## C1 Mo1 N2 Nb2 (No. 187)
MACE-MPA-0 (machine-learned potential) results
atomic volume: 10.9 Å3/atom

## Al1 As1 Ga1 In2 P3 (No. 8)
GFN1-xTB (tight binding) results
atomic volume: 23.9 Å3/atom

## molybdenum oxide MoO3 (No. 40)
LDA+U results
atomic volume: 14.8 Å3/atom
experiment: MoO3 (Pnma): volume = 12.68 Å³/atom (diffraction)

## Al4 As3 Ga2 Sb3 (No. 6)
PBEsol results
atomic volume: 25.8 Å3/atom

## Cd4 Hg1 Mg1 S3 Se3 (No. 8)
r2SCAN results
atomic volume: 26.8 Å3/atom

## strontium zirconium tin oxide Sr3Zr2SnO9 (No. 65)
PBE results
atomic volume: 14.3 Å3/atom

## In2Ga3As5 (C2)
MACE-MPA-0 (machine-learned potential) results
atomic volume: 26.1 Å3/atom

## Ru4GeP (P4mm)
PBEsol results
atomic volume: 13.9 Å3/atom

## BaSbO2Cl (Cmcm)
WC results
atomic volume: 20.5 Å3/atom
experiment: volume = 20.63 Å³/atom (diffraction)

## barium lead titanium oxide BaPbTi2O6 (No. 38)
PBEsol results
atomic volume: 12.6 Å3/atom

## luzonite-type In0.25Ga0.75N
GFN1-xTB (tight binding) results
atomic volume: 13.8 Å3/atom

## Al1 In1 N1 Sb1 (No. 156)
PBEsol results
atomic volume: 21.3 Å3/atom

## ordered Mg0.5Zn0.5O (No. 12)
PET-OMAD-S (machine-learned potential) results
atomic volume: 9.5 Å3/atom

## I1 N1 Zr1 (No. 166)
r2SCAN+rVV10 results
atomic volume: 21.1 Å3/atom

## Ca6 Ge2 O1 S1 (No. 225)
PBE results
atomic volume: 24.8 Å3/atom

## B1 ScN
PBEsol results
atomic volume: 11.1 Å3/atom
experiment: volume = 11.39 Å³/atom (diffraction)